Calculated properties

1. Tl$_3$LuF$_6$ in P2$_1$/c, No. 14, no spin: DFT-PBE volume per atom 21.3 Å3/atom
2. TiOF in Pmmn: DFT (r2SCAN) volumetric mass density 3.98 g/cm^3, cohesive energy 6.11 eV per atom, Fermi-level density of states 0.14 per eV per atom; vs experiment: TiOF (rutile, P42/mnm): density 4.22 g/cm³ (X-ray density, X-ray cell)
3. 3R-InSe: r2SCAN+rVV10 calculated min. direct gap 0.80 eV; vs experiment: smallest direct gap 1.35 eV (rhombohedral)
4. CsGaO$_2$ in I$\bar{4}$2d, No. 122: DFT-PBE volume per atom 18.4 Å3/atom
5. Lu$_2$HfRe$_5$Al in R$\bar{3}$m, No. 166: DFT (r2SCAN) formation energy from the elements -0.41 eV per atom
6. huntite-type ErAl$_3$(BO$_3$)$_4$: DFT-PBE (remark: 4f moments left out) net spin moment 0.00 μB/atom
7. TaRe in Pm-3m: DFT (r2SCAN) volumetric mass density 18.84 g/cm^3, cohesive energy 8.26 eV per atom, Fermi-level density of states 0.207 per eV per atom
8. LiTaNi$_4$ in F$\bar{4}$3m, No. 216, no spin: DFT (r2SCAN) volumetric mass density 9.81 g/cm^3, cohesive energy 4.84 eV per atom, Fermi-level density of states 0.469 per eV per atom
9. Y$_3$CHSe$_2$ in P6$_3$/mmc, No. 194, start: r²SCAN: GW (G₀W₀@r2SCAN) calculated band gap 1.29 eV
10. Rb$_2$SbCl$_6$ in P4/mmm, No. 123: DFT (r2SCAN) volume per atom 30.0 Å3/atom; vs experiment: Rb2SbCl6 (Fm-3m): volume 28.96 Å³/atom (293 K, diffraction)
11. LiSi$_2$BO$_6$ in P1, No. 1: DFT-PBEsol volume per atom 10.7 Å3/atom; vs experiment: LiSi2BO6 (P21): volume 11.12 Å³/atom (diffraction)
12. Na$_2$CrO$_3$ in Fddd, No. 70: hybrid DFT (HSE06) calculated min. direct gap 2.58 eV
13. YPt$_2$Al in P6$_3$/mmc, No. 194, compare: mixture: DFT (LDA) DFT-LDA atomic volume 17.81 Å3/atom, E$_f$ (LDA) -1.201 eV per atom
14. MnF4 in Cmce: a study of an altermagnet's splitting in HSE06 (with r2SCAN+rVV10's k-mesh correction) (remark: from a coarse k-mesh) average altermagnetic spin splitting (HSE06) 0.025 eV
15. RaAc$_2$S$_4$ in Pnma, No. 62: hybrid DFT (HSE06) net spin moment 0.00 μB/atom
16. Mn$_2$CrO$_6$ in C2/m, No. 12: DFT (r2SCAN) net spin moment 0.00 μB/atom